Simulation summary

Formula; Space group; System; Functional; Remark; Result; expt.
Cd2TiSnO6; R3; +2% biaxial strain in the (0001) plane, other dimensions held; HSE; -; calculated lowest direct band-gap energy E_dir 3.667 eV; -
Rh; P63/mmc; -; r²SCAN; -; electronic density of states near the Fermi level (within about 0.2 eV) 1.435 states/eV per atom; -
rhombohedral SrCN2 (strontium cyanamide); R-3m, No. 166; -; PET-OMat-S (machine-learned potential); -; volume per atom 11 Å³ per atom; -
Sr3NP; Pm-3m; -; MACE-MPA-0 (machine-learned potential); -; frequency of the lowest Γ-point optical mode (negative values denote imaginary frequencies) -45.11 cm-1; -
Ti6CN5; P2/m; -; r²SCAN; -; volume per atom 10 Å³ per atom; -
trigonal ReWS4; P-3m1, No. 164; in the unit cell of TaWS4; GGA-PBEsol; -; "electronic density of states near the Fermi level (within about 0.4 eV) 0.462 states/eV per atom; largest atomic spin magnetic moment 0.000 μ_B"; -
rhombohedral AgCu5Al2; R-3m, No. 166; -; BLYP; -; electronic density of states near the Fermi level (within about 0.2 eV) 0.282 states/eV per atom; -
orthorhombic ordered Hf0.5Zr0.5NbO4; Amm2, No. 38; -1% isotropic strain within the (001) plane; r²SCAN; doubtful: the average over energy may be far from the value at the Fermi level itself, and can even change the other way; electronic density of states near the Fermi level (within about 0.4 eV) 0.577 states/eV per atom; -
cubic ordered GaSb0.75As0.25; P-43m, No. 215; ε_[001] = -2%, uniaxial; SevenNet-l3i5 (machine-learned potential); -; "E_strain 1.361 meV atom⁻¹; uniaxial stress σ (positive in tension) -0.766 GPa"; -
tetragonal PbSnZnS3; I4mm, No. 107; -; PET-OMAD-S (machine-learned potential); -; frequency of the lowest Γ-point optical mode (negative values denote imaginary frequencies) -133.2 cm-1; -
hcp silver; -; starting from hexagonal close packing; DFT-LDA; -; "polycrystalline P-wave velocity 4.125 km/s; transverse sound velocity vt of the polycrystalline aggregate 1.890 km/s; Debye temperature derived from elastic moduli 250.0 K"; "Ag (3-layer polytype, Fm-3m): Debye temperature 215 K (calorimetric, Debye curve fitted where Cm = half of 3R); Ag (Fm-3m): longitudinal speed of sound 3650 m/s (298 K), transverse speed of sound 1.6 km/s (0.99 fine)"
rhombohedral ordered Ga0.6Al0.4As0.8P0.2; R3m, No. 160; -; GFN1-xTB (tight binding); -; "G_Hill 30.32 GPa; Hill Young's modulus EH 77.97 GPa; single-crystal elastic constant C11 105.8 GPa; single-crystal elastic constant C12 40.84 GPa; single-crystal elastic constant C13 35.06 GPa; single-crystal elastic constant C33 112.5 GPa"; -
monoclinic Cu2MnGeO4; Pc, No. 7; -; PBE+U; -; "unit-cell parameter a 5.259 Å; length of lattice vector b 5.789 Å; c lattice constant 9.055 Å; conventional unit cell angle β 124.7 deg"; -
hexagonal VN (vanadium nitride); P6_3/mmc, No. 194; in the unit cell of MoN; GGA-PBEsol; -; electronic density of states near the Fermi level (within about 0.2 eV) 0.426 states/eV per atom; -
CsHgAs3O6; R3; -; MACE-MPA-0 (machine-learned potential); -; bulk modulus B 23 GPa; -
orthorhombic HfO2 (hafnium oxide); Pbca, No. 61; -; revPBE; -; volume per atom 12 Å³ per atom; volume 11.04 Å³/atom (diffraction)